First-principles data

PET-MAD-S 1.6 (machine-learned potential) predicts that La4RhLi3 (Pmm2) (remark: doubtful: it relaxed to a cell whose proportions differ from the given one's by over 8%) has a volume of 27.3 Å³ per atom.
PET-OMat-S (machine-learned potential) predicts that β-FeBiO3 (under 2 GPa pressure) (remark: not the ground state) has a volume of 12.2 Å³ per atom. In the lab, FeBiO3 (R3c) at ambient pressure shows a volume of 12.47 Å³/atom (295 K, diffraction).
DFT-r2SCAN predicts that tetragonal NbCs2Br4I2 (I4/mmm, no. 139) has a volume of 38.6 Å³ per atom.
GFN1-xTB (tight binding) gives SnGe8C7 (P3m1) a volume of 14.8 Å³ per atom.
CHGNet 0.3.0 (machine-learned potential) predicts that rhombohedral PrRbSe2 (R-3m, no. 166) has a volume of 34.1 Å³ per atom. Experiment gives it a volume of 32.34 Å³/atom (153 K, diffraction).
DFT-r2SCAN predicts that V3W3RhGa (R3) has a volume of 14.4 Å³ per atom.
MACE-MPA-0 (machine-learned potential) predicts that rhombohedral In7NAs6 (R3m, no. 160) has a volume of 27.6 Å³ per atom.
DFT-PBEsol gives rhombohedral BiTl4Hg4Cs4Sb3 (R3m, no. 160) (remark: doubtful: the cell's symmetry or starting geometry may have kept it from a lower structure) a volume of 38.1 Å³ per atom.
DFT-r2SCAN predicts that ZrV2C (Cmcm) (+1.2% biaxial strain in the (010) plane) has a volume of 13.1 Å³ per atom.
MS-PBEl predicts that Fe4AlSi3 (P4/mmm) (-2.4% biaxial strain in the (100) plane) has a volume of 10.1 Å³ per atom.
DFT-HSE06 predicts that orthorhombic NiTiGe4 (F222, no. 22) has a volume of 15.6 Å³ per atom.
DFT-r2SCAN predicts that ZrCoZn5 (P4/mmm) has a volume of 15.6 Å³ per atom.
HSE12s gives orthorhombic AuCuY2Mg3 (Amm2, no. 38) a volume of 23.5 Å³ per atom.
DFT-PBEsol gives tetragonal Ga2Ag2Y (I4/mmm, no. 139) (under 5 GPa pressure) a volume of 18.2 Å³ per atom.
DFT-PBEsol gives SnCdP2 chalcopyrite a volume of 24.9 Å³ per atom.
DFT-PBEsol predicts that TiAu2 (I4/mmm) (-1.5% biaxial strain in the (110) plane) has a volume of 16.2 Å³ per atom. When unstrained TiAu2 (I4/mmm) is measured, the volume is 16.74 Å³/atom (diffraction).